First-principles data

BEEF-vdW predicts that Pd1 Ta4 in No. 87 has a volume of 18 Å³/atom.
HSE06 gives Ge2 In1 Lu1 O7 in No. 12 (on the lattice of InScGe2O7) a median energy of the optical transitions of 11.81 eV.
MACE-MPA-0 (machine-learned potential) predicts that Na2 Nb2 O1 Se3 in No. 156 has an elastic constant C44 of 18.01 GPa and a Poisson's ratio (Hill average) of 0.300.
HSE06 gives C3 Mo1 Ta1 Ti2 in No. 2 (+1% biaxial strain in the (010) plane) a density of states within about 0.4 eV of the Fermi level of 0.327 states/eV per atom, an energy relative to the unstrained cell of 3.278 meV/atom and a mean in-plane stress, positive in tension of 4.572 GPa.
HSE06 gives a two-dimensional structure of F1 I1 Pb1 a theoretical band gap of 3.2 eV.
rVV10 predicts that α-PbO (+4.5% shear strain between [100] and [001]) has an electron effective mass of 0.31 m_e.
PBEsol gives S1 Sb2 Te2 in No. 44 (on the lattice of In2STe2) a density of states within about 0.2 eV of the Fermi level of 0.421 states/eV per atom.
PBEsol+DMFT gives Nb1 S2 Se6 Sn3 in No. 10 a largest lasting moment of a d shell in the paramagnet of 0.207 μB, a largest instantaneous moment of a d shell of 1.688 μB and a mass enhancement of the quasiparticles of 1.124.
r2SCAN-L gives A15 Cr3Rh in Pm-3n (+1% biaxial strain in the (001) plane) a volume of 12 Å³/atom.
PBEsol predicts that Ag2 S2 Sn1 Te1 in No. 36 (+1% uniaxial strain along [100]) has a theoretical band gap of 0.0 eV.
SOGGA predicts that Fe12GaGe3 in Imm2 (spins ferromagnetic) has a density of states within about 0.4 eV of the Fermi level of 0.816 states/eV per atom, a spin polarisation near the Fermi level of -18.27 % and a largest spin moment on one atom of 2.106 μB.
mBEEF predicts that Ba2 Ni1 O6 Pt1 in No. 148 (on the lattice of Sr2PtNiO6) has a magnetic moment of 0.1 μB/atom.
PET-OMat-S (machine-learned potential) gives Ni4 Re1 Y1 in No. 216 a lowest optical phonon at the zone centre (negative if imaginary) of 63.59 cm⁻¹.
EAM (force field) predicts that PtPd15 in P-6m2 has a volume of 15 Å³/atom.
LDA gives Ni1 Pt1 in No. 166 a density of states within about 0.2 eV of the Fermi level of 1.658 states/eV per atom, a mean Fermi velocity of 3.087 10⁵ m/s, a spin polarisation near the Fermi level of -59.40 % and a largest spin moment on one atom of 0.716 μB. As measured, Ni0.5Pt0.5 (alloy, Fm-3m) has an ordered moment of 0.28 μB (for Ni, magnetic diffuse neutron scattering).
PBEsol predicts that Sn3Hg3Se2Te4 in C2/m (C2/m order with 50% unlike pairs) has a formation energy of -0.2 eV/atom.
PBEsol+SOC gives Fe1 Mo1 in No. 221 a magnetic moment of 0.9 μB/atom.
MACE-MPA-0 (machine-learned potential) predicts that ordered Cs0.5K1.5S in No. 69 has a transverse speed of sound in a polycrystal of 1.856 km/s and an elastic Debye temperature of 183.3 K.
PBEsol gives ordered Mg0.2Cd0.4Hg0.4Se in No. 5 (remark: doubtful: it relaxed to a cell whose proportions differ from the given one's by over 8%) a volume of 28 Å³/atom.
r2SCAN+rVV10 gives H8 N2 S2 Sn4 in No. 15 (+2% biaxial strain in the (001) plane, other dimensions held) a theoretical smallest direct gap of 2.050 eV.
r2SCAN gives Ca3 Fe1 O8 Ru1 in No. 160 (on the lattice of Ba3FeRuO8) a theoretical band gap of 0.0 eV.
r2SCAN predicts that Pb4SnSe2Te3 in R-3m has a volume of 32 Å³/atom.
r2SCAN predicts that ordered CrBr3.5Cl0.5 in No. 8 (remark: doubtful: it includes the strain energy of another functional's geometry) has a formation energy of -0.9 eV/atom.
PBEsol gives Ag1 F4 La1 in No. 123 a static dielectric constant of 10.